DFT results

Pr17Dy6YO36 (space group P1); r2SCAN meta-GGA; volume: 17 Å³ per atom
As16 In8 Mg4 Re1 Sn3 (space group I-4m2, #119); r2SCAN+rVV10; volume: 27 Å³ per atom
Sc3SnN (space group Pm-3m); r2SCAN meta-GGA; volume: 18 Å³ per atom
Ge3 Ni1 Tm1 (space group Cmmm, #65); r2SCAN meta-GGA; volume: 17 Å³ per atom
O1 Si1 Sr3 (space group Pnma, #62); HSE06 hybrid DFT; volume: 26 Å³ per atom [measured: volume = 25.54 Å³/atom (diffraction)]
Al2 Ga4 O9 (space group C2/m, #12); HSE06 hybrid DFT; volume: 10 Å³ per atom
calcium gallogermanate (space group C2, #5); r2SCAN meta-GGA; volume: 12 Å³ per atom
Hf3 In4 (space group P4/mbm, #127); r2SCAN meta-GGA; volume: 23 Å³ per atom
Sr2DyRuO6 (space group C2/m); r2SCAN+rVV10; volume: 14 Å³ per atom
LaTh2As3 (space group C2/m); r2SCAN+rVV10; volume: 28 Å³ per atom
ordered Mg0.2Zn0.8O (space group I4/m, #87); r2SCAN+rVV10; volume: 10 Å³ per atom
CaZn4O5 (space group P3m1); r2SCAN+rVV10; volume: 13 Å³ per atom
ScAg2In (space group Fm-3m); r2SCAN meta-GGA; volume: 19 Å³ per atom [measured: volume = 18.97 Å³/atom (diffraction)]
Hf1 Zr2 (space group P6/mmm, #191); r2SCAN meta-GGA; volume: 23 Å³ per atom
LaIr2Si2 (space group I4/mmm); r2SCAN meta-GGA; volume: 18 Å³ per atom [measured: volume = 17.18 Å³/atom (diffraction)]
As1 Cd2 P3 Si2 (space group C2, #5); r2SCAN meta-GGA; volume: 22 Å³ per atom
Co2 O7 Ra3 (space group P2/c, #13); r2SCAN meta-GGA; volume: 15 Å³ per atom
BaAgBi (space group P63/mmc); r2SCAN+rVV10; volume: 33 Å³ per atom [measured: volume = 32.39 Å³/atom (diffraction)]
Ga8 Gd7 La1 O24 (space group Cm, #8); r2SCAN meta-GGA; volume: 11 Å³ per atom
S5 Sc6 (space group C2/m, #12); r2SCAN+rVV10; volume: 18 Å³ per atom
Cd2 Hg1 O3 (space group R-3m, #166); r2SCAN meta-GGA; volume: 15 Å³ per atom
Ru3 Si4 Zr2 (space group C2/c, #15); r2SCAN meta-GGA; volume: 15 Å³ per atom
NbSiO4 (space group Pnma); r2SCAN meta-GGA; volume: 12 Å³ per atom
Dy3Ag6Sn5 (space group Immm); r2SCAN+rVV10; volume: 22 Å³ per atom
Ag2 Cu1 P1 Te4 (space group I-4, #82); r2SCAN+rVV10; volume: 28 Å³ per atom
Ge3 Li1 Te4 (space group Cmmm, #65); r2SCAN+rVV10; volume: 25 Å³ per atom
Mg1 Rh7 (space group Fm-3m, #225); r2SCAN meta-GGA; volume: 14 Å³ per atom
In5 Ir2 (space group C2/c, #15); r2SCAN meta-GGA; volume: 21 Å³ per atom
Ag2 Si1 Te3 (space group Cmc2_1, #36); r2SCAN+rVV10; volume: 30 Å³ per atom
MoPt3Si4 (space group Pnma); DFT (PBEsol); volume: 15 Å³ per atom [measured: volume = 14.63 Å³/atom (293 K, diffraction)]
Nb16 O80 Sb1 V15 (space group Cm, #8); r2SCAN meta-GGA; volume: 17 Å³ per atom
O2 Rb1 Sc1 (space group R-3m, #166); r2SCAN meta-GGA; volume: 15 Å³ per atom [measured: O2 Rb1 Sc1 (P63/mmc): volume = 14.63 Å³/atom (diffraction)]